Calculated properties

| Compound | Space group | Method | Remark | Result | expt. |
|---|---|---|---|---|---|
| PdPbSi | P213 | RPBE | on (110) | potential of zero charge in RPBE -0.87 V; double layer's capacitance in RPBE 16.9 μF/cm² | - |
| yttrium nickel rhodium arsenide (Y₂NiRhAs₂) | Pmc2₁ | r2SCAN | - | theoretical band gap 0.00 eV | - |
| titanium tantalum oxide (TiTa₂O₇) | P1̄ | HSE06 | - | theoretical least direct gap 4.05 eV; density 6.53 g/cm³; energy above competing phases 0 meV/atom | - |
| mercury(II) molybdate | I4₁/a | r2SCAN+U | - | volume 13.0 Å³ per atom | HgMoO4 (C2/c): volume 13.58 Å³/atom (diffraction) |